Within r2SCAN, harmonic, TaMo2GaB4 in Pmmm is found to have a r2SCAN frequency of the lowest optical mode at Γ (negative values denote imaginary frequencies) of 129 cm-1, a r2SCAN frequency of the highest-lying Γ phonon before the LO-TO correction of 787 cm-1, a lowest r2SCAN vibrational frequency among modes that double the unit cell (negative for an imaginary mode) of 43 cm-1, a largest-magnitude imaginary frequency in the r2SCAN phonon spectrum (shown as negative, 0 if none) of 0 cm-1, a highest r2SCAN phonon frequency of 800 cm-1 and a phonon DOS centroid (r2SCAN) of 399 cm-1.

Within r2SCAN, the (112) surface of Fe2RuGe7 in I4/mmm is found to have an electron work function of 4.52 eV.

Within r2SCAN+DMFT at 600 K with a fixed double counting, spinel NiCo2S4 (double counting: fixed, bands: r2scan, kelvin: 600) is found to have a magnetic-ion share of the DMFT DOS at the gap edge where that share is smaller (0 if gapless or if a wide band sets the gap) of 0.00 %.

Within r2SCAN, CaIn3Ge4 in #164 is found to have a formation energy per atom of -0.16 eV atom⁻¹.

CsTiTe2 in P-3m1 was studied in r2SCAN, where its formation energy per atom equals -1.01 eV atom⁻¹.

Within r2SCAN, Cu2MoO6 in #15 is found to have a formation energy per atom of -1.14 eV atom⁻¹.

Li5(B2H7)2(BH4)3 in #14 (species: H2, start: crystal) was studied in r2SCAN, where its theoretical weight loss on complete H2 release equals 19.19 %.

Within r2SCAN, Cr5CoGa2 in P4/mmm is found to have a volume per atom of 13.1 Å³ per atom.

AgSbS2 in #62 was studied in r2SCAN, where its volume per atom equals 22.7 Å³ per atom. Measurements on AgSbS2 (C2/c) find a volume of 23.17 Å³/atom (diffraction).

Within r2SCAN, LuCoC in P4/mmm is found to have a volume per atom of 14.3 Å³ per atom.

Fe5AsN4 in #1 was studied in r2SCAN+rVV10, where its ρ_calc equals 5.81 g/cc, its decomposition energy (negative if stable) equals 51 meV atom⁻¹, its cohesive energy (E_coh) equals 4.81 eV atom⁻¹ and its DOS at the Fermi level equals 0.14 per eV per atom.

LiMnMoO4F in #15 was studied in r2SCAN, where its formation energy per atom equals -2.37 eV atom⁻¹.

Within r2SCAN+DMFT at 600 K with a fixed double counting, La3MnFe2C6 in #38 (double counting: fixed, bands: r2scan, kelvin: 600) is found to have a magnetic-ion share of the DMFT DOS at the gap edge where that share is smaller (0 if gapless or if a wide band sets the gap) of 0.00 %.

Within r2SCAN, OsIrB2 in #187 is found to have a K0 of 351 GPa.

Cu2ZnGe2 in #65 was studied in r2SCAN, where its ρ_calc equals 6.86 g/cc, its decomposition energy (negative if stable) equals 171 meV atom⁻¹, its cohesive energy (E_coh) equals 3.28 eV atom⁻¹ and its DOS at the Fermi level equals 0.23 per eV per atom.

Within r2SCAN, SrScCoRuAg in #63 is found to have a volume per atom of 20.6 Å³ per atom.

Ca2MgZnAs2Cl2 in #156 (light: 450, lifetime: 1, gap: HSE06, bands: semilocal) was studied in HSE06, with r2SCAN's spin-orbit correction, where its calculated absorber band gap in the cell equals 2.11 eV.

Rh2SiB in P-3m1 was studied in r2SCAN, where its calculated bandgap equals 0.00 eV.

Within r2SCAN, LiCo5Mn6Si12N24 in #1 is found to have a net spin moment of 0.08 μ_B/atom.

Within r2SCAN, the (012) facet of Fe6Ga2B in #58 is found to have an electron work function of 4.29 eV.

La2VN3 in #71 (double counting: fixed, bands: pbesol, kelvin: 600) was studied in PBEsol+DMFT at 600 K with a fixed double counting, paramagnetic, where its DMFT bandgap Eg in the PM phase equals 0.0 eV, its DFT+DMFT mass enhancement factor equals 1.27, its γ per formula unit (DMFT) equals 5.5 mJ/(mol K²), its largest screened local moment along one axis from paramagnetic DMFT equals 0.19 Bohr magnetons and its largest single-axis instantaneous local moment from dynamical mean-field theory equals 1.67 Bohr magnetons.

Within r2SCAN, L12 Mn3Ir in Pm-3m is found to have an energy gain of noncollinear order over the lowest collinear state of 66.2 meV per magnetic atom, a non-collinear energy gain ΔE at fixed cell and atomic positions of 67.3 meV per magnetic atom, a noncoplanar energy gain ΔE vs. the lowest collinear or coplanar spin arrangement of 0.0 meV per magnetic atom, an energy gain ΔE of the lowest spin order identified, collinear or noncollinear, vs. the candidate's own order of 66.2 meV per magnetic atom, an angle between moments on the nearest non-collinearly aligned neighbours of 120 degrees and a net magnetization per magnetic atom after relaxation of the spin directions of 0.00 Bohr magnetons.

Within r2SCAN, CuIn2GeO6 in #11 (remark: the magnetic order is undecided) is found to have a net spin moment of 0.03 μ_B/atom.

Co2BeB in #187 was studied in r2SCAN, where its formation energy per atom equals -0.05 eV atom⁻¹.